Simulation summary

| formula | symmetry | case | functional | remark | result | experiment |
|---|---|---|---|---|---|---|
| HgPSe2 | R-3m | - | PBE | - | cell parameter a 3.868 angstrom; cell length c 20.70 angstrom; density ρ 7.234 g/cm^3; mean nearest-neighbour distance 2.744 angstrom; distance from phosphorus to the closest atom in its first coordination shell 2.656 angstrom; longest P–neighbour distance in the first coordination sphere 2.656 angstrom | - |
| Zr₂S₃Se | No. 156 | - | PET-OMAD-S+D3(BJ) (machine-learned potential) | without LO-TO splitting | ω_max(Γ) 349 cm-1 | - |
| CdZn₃S₂Te₂ | No. 35 | (010) biaxial strain, ε = +2% | r²SCAN | - | longest Cd–neighbour distance in the first coordination sphere 2.777 angstrom; perpendicular strain ε_⊥ along the (010) normal -1.404 % | - |
| WVSeTe₃ | No. 156 | - | rev-vdW-DF2 | - | density ρ 8.027 g/cm^3; mean nearest-neighbour distance 2.652 angstrom; cell parameter a 3.496 angstrom; cell length c 13.61 angstrom; average of the 6 shortest interatomic distances from the V site 2.610 angstrom | - |
| HfNb₃ | No. 187 | - | PBEsol | - | density ρ 10.13 g/cm^3; mean nearest-neighbour distance 2.904 angstrom; cell parameter a 2.904 angstrom; cell length c 10.26 angstrom; average of the 12 shortest interatomic distances from the Nb site 2.980 angstrom | - |
| Li2NbBiO6 | R-3 | - | PBE | - | average volume per atom 11.6 Å³/atom | - |
| InAlN2 | P3m1 | +0.75% uniaxial strain along [0001] | LDA | doubtful | average high-frequency dielectric constant 6.355 | - |
| W₃Mo₂N₅ | No. 8 | (100) biaxial strain, ε = +1% | WC | - | calculated bandgap energy 0.00 eV | - |
| K2Sr2Si2O7 | P-3 | - | PBE | - | calculated E_g (direct) 3.216 eV | - |
| rhombohedral BiAlO3 | R3c | +1% biaxial strain in the (0001) plane | r²SCAN | - | ΔE vs. the undeformed cell 2.575 meV/atom; average in-plane stress (tensile positive) 4.076 GPa | - |
| MgCdZnTe₃ | No. 156 | - | PBE | - | formation energy -0.58 eV/atom | - |
| AgPS₃ | No. 12 | - | mBJ | doubtful | harmonic average of the effective mass of holes over crystal directions 2.695 m0 | - |
| Th2BiN2 | I4/mmm | at 2 GPa | r2SCAN+SOC | - | DOS within ~0.2 eV of E_F 0.182 states/eV per atom | - |
| Ru2C3 | P63/mmc | - | MACE-MPA-0 (machine-learned potential) | without LO-TO splitting | ω_max(Γ) 829 cm-1 | - |
| cadmium bromide | - | nanosheet | r²SCAN | - | electron affinity 3.66 eV | - |
| Ga2ScBN4 | Pm | on the lattice of Ga2AlBN4 | r²SCAN | - | calculated bandgap energy 3.31 eV | - |
| B2 ScAl | Pm-3m | - | rev-vdW-DF2 | - | average volume per atom 19.1 Å³/atom | - |
| CrMoO6 | P4/mmm | - | PBEsol | - | DOS within ~0.2 eV of E_F 0.476 states/eV per atom | - |
| Mo2SeTe3 | P3m1 | +1.5% biaxial strain in the (0001) plane | GLLB-SC | - | calculated E_g (direct) 0.931 eV | - |
| GaVC₂ | No. 186 | - | PET-OMat-S+D3(BJ) (machine-learned potential) | - | average volume per atom 12.0 Å³/atom | - |
| Cd₅HgS₂Se₄ | No. 156 | (0001) biaxial strain, ε = +1.6% | PBE | - | cell parameter a 4.402 angstrom; cell length c 20.94 angstrom; density ρ 5.400 g/cm^3; mean nearest-neighbour distance 2.645 angstrom; distance from mercury to the closest atom in its first coordination shell 2.650 angstrom; longest Hg–neighbour distance in the first coordination sphere 2.724 angstrom | - |
| MnNiAsBr | P3m1 | at 4 GPa | PET-OMat-S (machine-learned potential) | - | average volume per atom 17.4 Å³/atom | - |
| Ag₂HOI | No. 62 | - | SevenNet-l3i5 (machine-learned potential) | - | average volume per atom 24.1 Å³/atom | - |
| Cs₂PbSnBr₆ | No. 123 | +3.6% axial strain in the [100] direction | PBE | - | average volume per atom 43.4 Å³/atom | - |
| B3AlIn2N6 | P31m | - | PET-OMat-S (machine-learned potential) | - | formation energy -0.22 eV/atom | - |
| PbCdS2O6 | Pm | +1.5% biaxial strain in the (001) plane, other dimensions held | PBEsol | - | conduction-band effective mass 1.14 m0 | - |
| Pt₃Cd₃Ga₂ | No. 25 | +0.8% axial strain in the [001] direction | rev-vdW-DF2 | - | DOS within ~0.2 eV of E_F 0.332 states/eV per atom | - |
| CuGaSeTe | No. 24 | (001) biaxial strain, ε = +3% | HSE06+D3(BJ)-ATM | - | calculated E_g (direct) 1.170 eV | CuGaSeTe (I-42d): band gap = 1.5 eV (film, optical transmittance and reflectance) |
| MoRuCuAl₆ | No. 107 | - | r²SCAN | - | average volume per atom 16.9 Å³/atom | - |
| Zr₃CN₂ | No. 71 | sheared by +2.4% between the [001] and [010] axes | MACE-MPA-0 (machine-learned potential) | - | ΔE vs. the undeformed cell 3.354 meV/atom; shearing stress 3.584 GPa | - |
| Ga₃P₂As | No. 44 | - | PBE+D3(BJ) | doubtful: it includes the strain energy of another functional's geometry | formation energy -0.36 eV/atom | - |
| Li₂Ag₂SeTe | No. 99 | - | PBEsol | - | formation energy -0.57 eV/atom | - |